Simulation summary

InBPSb (#160) was studied in DFT-PBE, where its elastic stiffness constant C<sub>13</sub> equals 30.64 GPa, its elastic stiffness constant C<sub>33</sub> equals 169.6 GPa, its elastic stiffness constant C<sub>44</sub> equals 36.02 GPa, its Hill-averaged Poisson ratio equals 0.235, its Vickers hardness (empirical model) equals 6.694 GPa and its aggregate compressional wave velocity V<sub>P</sub> equals 4.971 km/s.

Within DFT-PBE, copper gallium selenide (CuGaSe<sub>2</sub>) (#8) is found to have a total energy with respect to the I-42d-ordered phase of 63.36 meV/atom.

Within DFT-PBE, indium gallium oxide (InGaO<sub>3</sub>) (#155) (-2.25% biaxial strain parallel to (10-10), zero out-of-plane strain) is found to have an E<sub>strain</sub> of 15.32 meV/atom and a mean in-plane stress (negative in compression) of -9.397 GPa.

zinc telluride (ZnTe) (#181) was studied in DFT-PBEsol, where its V/N equals 25 A^3/atom. Experimentally, ZnTe (F-43m) has a volume of 28.22 Å³/atom (diffraction).

wurtzite SiGe (#186) was studied in SevenNet-l3i5 (machine-learned potential), where its G<sub>VRH</sub> equals 38.52 GPa, its E<sub>Hill</sub> equals 98.06 GPa, its elastic stiffness constant C<sub>11</sub> equals 127.3 GPa, its elastic stiffness constant C<sub>12</sub> equals 49.91 GPa, its elastic stiffness constant C<sub>13</sub> equals 39.59 GPa and its elastic stiffness constant C<sub>33</sub> equals 135.0 GPa.

Within DFT-HSE06, tetragonal ZrO<sub>2</sub> (+2.4% strain applied along the [110] axis) is found to have a calculated smallest valence-to-conduction band gap at the same k-point of 5.611 eV. In experiments on ZrO2 (tetragonal, P42/nmc), the smallest direct gap is 5.87 eV (film, nanostructure, 5 nm layers in Al2O3 nanolaminate, Al2O3 absorption subtracted, optical transmission and reflection).

copper cobalt gallium oxide (CuCo<sub>2</sub>GaO<sub>4</sub>) (#12) (biaxially strained by +0.8% in the (100) plane) was studied in DFT-PBE, where its density of states within about 0.2 eV of the Fermi energy equals 0.253 states/eV per atom.

tin zirconium titanium oxide (Sn<sub>2</sub>ZrTiO<sub>6</sub>) (#99) was studied in DFT-PBE, where its volumetric mass density equals 5.472 g/cm³, its average nearest-neighbor distance ⟨d<sub>NN</sub>⟩ equals 2.008 Å, its a equals 5.576 Å, its c lattice constant equals 4.611 Å and its Sn-site bond length averaged over the 4 nearest neighbours equals 2.410 Å.

In<sub>6</sub>AlP<sub>5</sub>As<sub>2</sub> (#160) (biaxially strained by -1.5% in the (0001) plane) was studied in PET-OMat-S (machine-learned potential), where its V/N equals 26 A^3/atom.

Within PBE+D3(BJ), SiS2 (P21/c) is found to have a volumetric mass density of 2.293 g/cm³, an average nearest-neighbor distance ⟨d<sub>NN</sub>⟩ of 2.136 Å, an a of 6.153 Å, a cell length b of 7.691 Å, a c lattice constant of 5.821 Å and a ∠(a, c) of the conventional cell of 104.2 °. In the lab, SiS2 (orthorhombic, Ibam) shows a density of 2.02 g/cm³.

Within DFT-PBEsol, orthorhombic NiSi (#62) (biaxially strained by +0.8% in the (001) plane) is found to have a distance from silicon to the furthest atom in its first coordination sphere of 2.681 Å and an ε<sub>⊥</sub> (normal to the (001) plane) of -0.819 %.

Within DFT-r2SCAN, GeSi<sub>4</sub>C<sub>5</sub> (#160) (using the SnSi<sub>4</sub>C<sub>5</sub> cell parameters) is found to have a calculated smallest valence-to-conduction band gap at the same k-point of 3.748 eV.